{"formula": "Rb2TeBr3ClI2", "sg": "Cm", "xc": "LAK", "calculated band gap [eV]": 1.97}
{"formula": "WMoSSe3", "sg": "Pm", "xc": "HSE06+D3", "calculated band gap [eV]": 1.48}
{"formula": "USb", "sg": "Pm-3m", "case": "(110) surface, 15.6 Å film", "xc": "rVV10", "calculated band gap [eV]": 0.00, "measured": "bulk USb (NaCl type, Fm-3m): band gap 0 eV (metallic, no gap)"}
{"formula": "Hf3SnS8", "sg": "P2/m", "case": "two-dimensional crystal, 2 layers", "xc": "HISS", "calculated band gap [eV]": 2.05}
{"formula": "CoRe2O8", "sg": "P-3m1", "case": "two-dimensional crystal, 1 layer", "xc": "DFT-LDA", "calculated band gap [eV]": 0.00}
{"formula": "ZrTiAg", "sg": "P4/nmm", "xc": "PBEsol+DMFT", "calculated band gap [eV]": 0.00}
{"formula": "AlBN2", "sg": "R3m", "xc": "GW (G0W0 from r2SCAN)", "calculated band gap [eV]": 4.57}
{"formula": "TlZnCl3", "sg": "C2/m", "case": "(001) surface, 14.6 Å film", "xc": "HSE", "remark": "doubtful: the cell may not be fully relaxed", "calculated band gap [eV]": 5.27}
{"formula": "Ti6BP2", "sg": "P-62m", "xc": "HSE", "calculated band gap [eV]": 0.00}
{"formula": "Sr2Ca6Ir", "sg": "Fm-3m", "case": "(111) surface, 13.0 Å film", "xc": "optB88-vdW", "calculated band gap [eV]": 0.00}
{"formula": "Zr3C2N", "sg": "P-3m1", "case": "(10-10) surface, 5.7 Å film", "xc": "r²SCAN", "calculated band gap [eV]": 0.00}
{"formula": "Pd3AsSe", "sg": "C2/m", "xc": "GGA-PBEsol", "calculated band gap [eV]": 0.00}
{"formula": "MgCu2", "sg": "P63/mmc", "case": "(10-10) surface, 12.8 Å film", "xc": "HSE", "calculated band gap [eV]": 0.00, "measured": "bulk MgCu2 (Fd-3m): band gap 0 eV (metallic, no gap)"}
{"formula": "SrZn2GeSi", "sg": "I4mm", "case": "(100) surface, 6.5 Å film", "xc": "GGA-PBEsol", "calculated band gap [eV]": 0.00}
{"formula": "3R-MoTe2", "sg": "R3m", "xc": "rev-vdW-DF2", "calculated band gap [eV]": 0.74, "measured": "MoTe2 (2H, P63/mmc): band gap 0.88 eV (300 K, infrared measurement at ambient conditions)"}
{"formula": "Sc2O", "case": "(101) slab, about 12 Å thick, with La for the outermost Sc", "xc": "HSE", "calculated band gap [eV]": 0.00}
{"formula": "CrMn2Si", "sg": "Fm-3m", "case": "(110) surface, 5.9 Å film", "xc": "GGA-PBEsol", "remark": "doubtful", "calculated band gap [eV]": 0.00}
{"formula": "MgAgCu2", "sg": "I-4m2", "case": "(100) surface, 7.7 Å film", "xc": "DFT-LDA", "calculated band gap [eV]": 0.00}
{"formula": "BaNbRhO6", "sg": "P312", "case": "(11-20) surface, 7.9 Å film", "xc": "HSE", "calculated band gap [eV]": 1.46}
{"formula": "Sr2AgPdNi8", "sg": "P-6m2", "xc": "rSCAN", "calculated band gap [eV]": 0.00}
{"formula": "SrPd2GaSi", "sg": "P4/nmm", "case": "(100) surface, 4.3 Å film", "xc": "GGA-PBEsol", "calculated band gap [eV]": 0.00}
{"formula": "CaSb2O4", "sg": "C2/m", "case": "two-dimensional crystal, 1 layer", "xc": "r2SCAN+D3(BJ)", "calculated band gap [eV]": 3.44}
{"formula": "YTi2Al4", "sg": "I4/mmm", "xc": "HSE", "calculated band gap [eV]": 0.00}
{"formula": "PbHfO3", "sg": "R-3c", "xc": "HSE", "calculated band gap [eV]": 3.83, "measured": "PbHfO3 (perovskite, Pbam): band gap 3.4 eV (optical measurement)"}